* W₅Mo₂ in Fmmm, orthorhombic: PBE longest center-to-vertex distance in the Mo coordination polyhedron 2.752 Å
* AuAg2In in Fm-3m: MACE-MPA-0 (machine-learned potential) enthalpy of formation -0.06 eV atom⁻¹
* MoReS₄ in P6̄m2, hexagonal: vdW-DF-cx density of states within about 0.2 eV of the Fermi energy 0.570 states/eV per atom
* NbW₃Se₈ in Pmm2, orthorhombic, +3.6% [100] uniaxial strain: PBE+D3(BJ) longest center-to-vertex distance in the Nb coordination polyhedron 2.583 Å, mean transverse normal strain -0.633 %
* Ge₃Si₃N₈ in P6̄, hexagonal, (0001) plane strained biaxially by -3%: PW91 theoretical direct gap Eg,dir 3.508 eV
* IrCu₂ in P3̄m1, trigonal: r2SCAN enthalpy of formation 0.05 eV atom⁻¹
* PbCdSSe in P3m1, trigonal, +0.5% [112̄0] uniaxial strain: r2SCAN theoretical direct gap Eg,dir 1.212 eV
* K2NiF4-type Ba₂SnO₄, (001) plane strained biaxially by -1.5%: PBEsol a-axis lattice constant 4.101 Å, c-axis lattice parameter 13.41 Å, ρ_calc 6.734 g cm⁻³, ⟨dNN⟩ 2.233 Å, shortest O–neighbor distance in the first coordination shell 2.050 Å, longest center-to-vertex distance in the O coordination polyhedron 2.090 Å [expt.: Ba2SnO4 (I4/mmm): density = 6.4 g/cm³ (nanostructure, experimental, nanocrystalline powder, hydrostatic in toluene); unstrained Ba2SnO4 (I4/mmm): a = 4.143 Å (neutron powder diffraction)]